Computed values

We ran DFT-PBE on cubic Ba4Ag3Ge20 [Pm-3n] and found that its lattice parameter along the a axis is 11.000 Å. Measurements on it find a = 10.847 Å (clathrate type I, 298 K). When EuB6 [Pm-3m] is calculated with revPBE+D3, the lattice parameter along the a axis is 4.116 Å. In the lab, EuB6 (Pm-3m) shows a = 4.163 Å (cubic). When orthorhombic Cd4P2I3 [Pbca] is calculated with HSE06+D3, the lattice parameter along the a axis is 12.479 Å, the cell length b is 12.779 Å and the unit-cell parameter c is 12.561 Å. When it is measured, a = 12.654, b = 12.89, c = 12.725 Å (diffraction, on the paper's own axes). We ran r2SCAN+D3 on 211 MAX phase Cr2AlC and found that its lattice parameter along the a axis is 2.837 Å and its unit-cell parameter c is 12.734 Å. In experiments on it, a = 2.86, c = 12.82 Å (H phase). When monoclinic LaVI5O16 [P21/c] is calculated with DFT (LDA), the lattice parameter along the a axis is 7.235 Å, the cell length b is 17.660 Å, the unit-cell parameter c is 12.314 Å and the beta is 124.31 degrees. When orthorhombic ZnSeO3 [Pbca] is calculated with DFT-r2SCAN, the lattice parameter along the a axis is 6.223 Å, the cell length b is 11.992 Å and the unit-cell parameter c is 7.252 Å. Experiment gives ZnSeO3 (Pbca) a = 6.225, b = 11.976, c = 7.188 Å (diffraction, on the paper's own axes). We ran revPBE on ε-FeSi [P213] and found that its lattice parameter along the a axis is 4.467 Å. When it is measured, a = 4.489 Å (B20, 298 K). We ran DFT-r2SCAN on PdPb2 [I4/mcm] and found that its lattice parameter along the a axis is 6.928 Å and its unit-cell parameter c is 5.908 Å. Measurements on it find a = 6.849, c = 5.833 Å (CuAl2 type, X-ray diffraction). We ran DFT-PBE on tetragonal LaOCl [P4/nmm] and found that its lattice parameter along the a axis is 4.132 Å and its unit-cell parameter c is 6.994 Å. Measurements on LaOCl (P4/nmm) find a = 4.113, c = 6.871 Å (PbFCl type, X-ray diffraction). When P-phase NaNbO3 [Pbcm] is calculated with SCAN, the lattice parameter along the a axis is 5.484 Å, the cell length b is 5.566 Å and the unit-cell parameter c is 15.401 Å. When it is measured, a = 3.898 Å (perovskite, on the paper's own axes). When C15 LaRu2 [Fd-3m] is calculated with optB88-vdW, the lattice parameter along the a axis is 7.710 Å. In experiments on it, a = 7.702 Å (cubic Laves phase, MgCu2 type). When beta-GeS2 [P21/c] is calculated with DFT-PBEsol, the lattice parameter along the a axis is 6.736 Å, the cell length b is 16.211 Å, the unit-cell parameter c is 11.806 Å and the beta is 90.95 degrees. When it is measured, a = 6.695, b = 16.037, c = 11.423 Å (monoclinic layered, single crystal, 300 K, single-crystal X-ray diffraction, on the paper's own axes). We ran rev-vdW-DF2 on triclinic Na2Be4(B2O5)(BO3)2 [P1] and found that its lattice parameter along the a axis is 8.889 Å, its cell length b is 12.756 Å, its unit-cell parameter c is 15.314 Å, its interaxial angle alpha is 89.98 degrees, its beta is 89.99 degrees and its angle between the a and b axes is 69.50 degrees. When orthorhombic CaSi2B2O8 [Pnma] is calculated with r2SCAN+D4, the lattice parameter along the a axis is 8.000 Å, the cell length b is 7.717 Å and the unit-cell parameter c is 8.749 Å. In experiments on CaSi2B2O8 (Pnma), a = 8.047 Å (powder, 298 K, Guinier-Hagg XRD with Si standard, on the paper's own axes). When monoclinic FeTe2O5Br [P21/c] is calculated with revTPSS, the lattice parameter along the a axis is 13.489 Å, the cell length b is 6.630 Å, the unit-cell parameter c is 14.258 Å and the beta is 108.03 degrees. When cubic ZrO2 is calculated with MS2, the lattice parameter along the a axis is 5.084 Å. As measured, it has a = 5.08 Å (fluorite). We ran revPBE+D3 on antiferroelectric KCN and found that its lattice parameter along the a axis is 4.216 Å, its cell length b is 6.206 Å and its unit-cell parameter c is 5.352 Å. Experimentally, KCN (Pmmn) has a = 4.2 Å (neutron diffraction, on the paper's own axes). When TiRh3 [Pm-3m] is calculated with r2SCAN+D4, the lattice parameter along the a axis is 3.810 Å. When TiRh3 (Pm-3m) is measured, a = 3.815 Å (77.5 to 80 at% Rh, annealed 600 to 1630 C). When hexagonal Fe2BP3O12 [P63/m] is calculated with DFT-r2SCAN, the lattice parameter along the a axis is 8.026 Å and the unit-cell parameter c is 7.427 Å. In experiments on Fe2BP3O12 (P63/m), a = 8.031, c = 7.409 Å (293 K, diffraction). When BaFe12O19 [P63/mmc] is calculated with r2SCAN0, the lattice parameter along the a axis is 5.872 Å and the unit-cell parameter c is 23.026 Å. Experiment gives it a = 5.9, c = 23.2 Å (magnetoplumbite, M, 298 K). We ran r2SCAN+D3 on rhombohedral TlBiTe2 [R-3m] and found that its lattice parameter along the a axis is 4.523 Å and its unit-cell parameter c is 23.551 Å. In experiments on it, a = 4.526, c = 23.12 Å (X-ray diffraction). We ran rev-vdW-DF2 on KSi2P3 [C2/c] and found that its lattice parameter along the a axis is 10.159 Å, its cell length b is 10.158 Å, its unit-cell parameter c is 21.050 Å and its beta is 96.93 degrees. When GaP is calculated with DFT-r2SCAN, the lattice parameter along the a axis is 5.450 Å. In the lab, it shows a = 5.45 Å (zincblende, 300 K). When orthorhombic ZnSb [Pbca] is calculated with B3LYP, the lattice parameter along the a axis is 6.406 Å, the cell length b is 7.892 Å and the unit-cell parameter c is 8.327 Å. Experimentally, it has a = 6.218, b = 7.741, c = 8.115 Å (diffraction, on the paper's own axes).